* anatase TiO2 [I41/amd, tetragonal], -0.5% strain applied along the [110] axis: PBEsol mean atomic volume 11.4 A^3/atom [observed: unstrained TiO2 (I41/amd): volume = 11.36 Å³/atom (diffraction)]
* Ge1 Nb1 Si1 Ti1 [Pmmm, orthorhombic]: PET-MAD-S 1.6 (machine-learned potential) mean atomic volume 15.8 A^3/atom
* 3R-GaSe, under biaxial strain of +1% in the (0001) plane: PET-MAD-S 1.6+D3(BJ) (machine-learned potential) mean atomic volume 24.7 A^3/atom [observed: unstrained GaSe (P63/mmc): volume = 24.13 Å³/atom (diffraction)]
* Cr2 Gd1 Ge2 [I4/mmm, tetragonal]: PET-OMat-S (machine-learned potential) mean atomic volume 17.1 A^3/atom
* Ti6AlSiC4 [P-6m2]: WC mean atomic volume 12.2 A^3/atom
* Ga5 In1 N6 [R3, rhombohedral]: GFN1-xTB (tight binding) mean atomic volume 13.6 A^3/atom
* CrMnSeTe [P3m1]: PBEsol (remark: doubtful: the run may have ended in a false, metastable or unconverged electronic or spin state) mean atomic volume 16.3 A^3/atom
* Ba2 Ca1 Fe1 O4 [Pmmm, orthorhombic]: PBEsol mean atomic volume 16.8 A^3/atom